Calculated properties

compound & space group & case & method & remark & result & expt. \\
\hline
HfTi2Te6 & P-31m & -3% biaxial strain in the (0001) plane, other dimensions held & r2SCAN+D3(BJ) & - & ⟨dNN⟩ 2.764 Å; shortest Hf–neighbor distance in the first coordination shell 2.820 Å; longest Hf bond length in the first coordination shell 2.820 Å & - \\
RuW2AlN4 & P3m1, no. 156 & - & PBEsol+DMFT & - & largest screened d-shell local moment in the paramagnetic phase 0.035 μ_B; maximum instantaneous local moment of a d shell 1.514 μ_B; ratio of the quasiparticle effective mass to the band mass 1.018 & - \\
Mg3Nb2O8 & C2/m, no. 12 & -4.5% axial strain in the [001] direction & HISS & without LO-TO splitting & highest-frequency Γ mode without LO–TO splitting 904 cm^-1 & - \\
ZrSi2-type HfGe2 & - & -0.75% isotropic strain within the (001) plane & DFT-LDA & - & average DOS within approximately ±0.2 eV of the Fermi level 0.275 states/eV per atom & - \\
Cu2Au2Ag & C2/c, no. 15 & -0.75% isotropic strain within the (001) plane & EAM (force field) & - & lowest q = 0 optical phonon frequency ν_opt (minus sign if imaginary) 45.31 cm^-1 & - \\
HfPtO4 & I41md & - & SG4 & - & B0 239 GPa & - \\
TiNbMoZn & P4mm, no. 99 & -1% axial strain in the [001] direction & r2SCAN meta-GGA & - & lowest q = 0 optical phonon frequency ν_opt (minus sign if imaginary) 140.7 cm^-1 & - \\
Sb2Se2Te & R3m & -1.2% uniaxial strain along [1-100] & rVV10 & - & energy difference ΔE with respect to the unstrained lattice 0.802 meV per atom; axial stress under uniaxial loading (tensile positive) -0.710 GPa & - \\
CuAg2C3N3S3 & Cm & +3.6% biaxial strain in the (001) plane & BEEF-vdW & - & volume 23 Å³ per atom & - \\
1T-TaSe2 & - & - & rVV10 & - & volume 23 Å³ per atom & TaSe2 (P63/mmc): volume = 21.58 Å³/atom (diffraction) \\
ordered Cd0.2Mg0.8O & I-4m2, no. 119 & - & r2SCAN meta-GGA & - & volume 13 Å³ per atom & - \\
Al6MoWCo4 & I4/mmm, no. 139 & - & vdW-DF-C09 & - & average DOS within approximately ±0.4 eV of the Fermi level 0.659 states/eV per atom; spin polarization ratio near the Fermi energy 0.88 %; largest atomic spin magnetic moment 0.030 μ_B & - \\
MgPd5 & Cmmm & +1.2% biaxial strain in the (001) plane & HISS & - & volume 15 Å³ per atom & - \\
YBi3O2S4 & Cm & - & r2SCAN+D3(BJ) & doubtful: it includes the strain energy of another functional's geometry & formation enthalpy -1.3 eV atom⁻¹ & - \\
V2Mo & Fmmm, no. 69 & - & SOGGA & - & average DOS within approximately ±0.2 eV of the Fermi level 1.111 states/eV per atom; mean magnitude of the group velocity on the Fermi surface 4.440 10⁵ m/s & - \\
TaB2 & P63/mmc, no. 194 & - & r2SCAN meta-GGA & - & formation enthalpy -0.7 eV atom⁻¹ & TaB2 (hexagonal, P6/mmm): formation enthalpy = -52 kcal/mol \\